First-principles data

compound; space group; functional; volume [Å³/atom]; experiment
Fe10 Si2 Y1; C2/m; r2SCAN; 13; -
BeTe (beryllium telluride); Fm-3m; r2SCAN; 19; -
Ba4 O1 Sb2; I4mm; r2SCAN+rVV10; 36; Ba4 O1 Sb2 (I4/mmm): volume = 33.55 Å³/atom (diffraction)
MgB4; Pnma; HSE06+D3; 9; volume = 9.04 Å³/atom (diffraction)
NiGa5; I4/mcm; r2SCAN; 16; -
Chevrel-phase SmMo6S8; -; r2SCAN; 18; -
PtGe2 (platinum digermanide); Fm-3m; r2SCAN; 18; PtGe2 (Pnnm): volume = 17.39 Å³/atom (diffraction)
Rh1 Sb1 Se1; P213; r2SCAN; 20; -
OsAs4; C2/m; r2SCAN; 20; -
PtIrTe3; R-3m; vdW-DF3-opt2; 24; -
Cd1 Cs1 Sm1 Te3; Cmcm; HSEsol; 37; volume = 37.87 Å³/atom (293 K, diffraction)
Co1 Mn1; R-3m; r2SCAN; 12; -